{"formula": "YAuPb", "sg": "F-43m", "xc": "r2SCAN+rVV10", "volume [Å^3/atom]": 25.8, "measured": "volume = 25.39 Å³/atom (diffraction)"}
{"formula": "NOS2TaZr", "sg": "P2_1", "xc": "r²SCAN", "volume [Å^3/atom]": 15.0}